Simulation summary

Calculations on Sr3CaSn2O8 [Pm] with DFT-PBEsol yield a polycrystalline longitudinal elastic wave velocity v_l of 5.842 km s⁻¹, a transverse sound velocity v_t of the polycrystalline aggregate of 3.173 km s⁻¹ and a Debye temperature from elastic constants of 435.0 K.
Calculations on Sc3Pb [P63/mmc] with PET-OMat-S (machine-learned potential) yield a formation enthalpy of -0.29 eV per atom.
With DFT-PBEsol, we obtain for Zn3CdBi2P2N8 [P1] a Debye temperature from elastic constants of 401.3 K.
Calculations on PtNiCuAl3 [P4mm] with DFT (LDA) yield a mean atomic volume of 12.7 Å³/atom.
With r²SCAN+D3(BJ), we obtain for TaPt2S3Se3 [Cm] an avg. distance from Se to its 3 NNs of 2.558 Å.
With vdW-DF2, we obtain for zinc-blende indium nitride (+0.8% biaxial strain in the (001) plane) a mean atomic volume of 17.3 Å³/atom. When unstrained InN (P63mc) is measured, the volume is 15.39 Å³/atom (diffraction).
With DFT-PBEsol, we obtain for CsMgN3O6 [R3] a frequency of the lowest Γ-point optical mode (negative values denote imaginary frequencies) of 80.84 cm^-1, a mean clamped-ion dielectric constant of 2.934, a long-wavelength index of refraction (isotropic average) of 1.713 and an optical anisotropy Δn (n_e − n_o) of -0.033.
Calculations on SbGa2NAs2 [Imm2] with DFT (LDA) yield a computed energy gap of 0.00 eV.
Calculations on TaPt2 [I4/mmm] with DFT (LDA) yield a DOS within ~0.2 eV of E_F of 0.417 states/eV per atom and an average electron speed at the Fermi level of 5.121 10⁵ m/s.
Calculations on ZrTaIrSi2 [F222] with DFT-HSE06 (remark: doubtful: it relaxed to a cell whose proportions differ from the given one's by over 8%) yield a DOS within ~0.4 eV of E_F of 0.533 states/eV per atom.
Calculations on Co4PtNi [P6/mmm] (at 3 GPa) with DFT-r2SCAN yield a computed energy gap of 0.00 eV.
Calculations on PtAu3 [P4/mmm] with TPSS yield a mean atomic volume of 16.9 Å³/atom.
With B1WC, we obtain for Sn2TiS3Se3 [P3m1] a computed lowest direct band-gap energy E_dir of 1.138 eV.
With DFT-PBEsol, we obtain for YTiInGa [F-43m] (remark: not the ground state) a formation enthalpy of -0.29 eV per atom.
With optB88-vdW, we obtain for ZrIrGe [P-6m2] a frequency of the lowest Γ-point optical mode (negative values denote imaginary frequencies) of 105.7 cm^-1.
With DFT-r2SCAN, we obtain for Ni3Au3Pd2 [C222] a net spin moment of 0.36 μ_B/atom.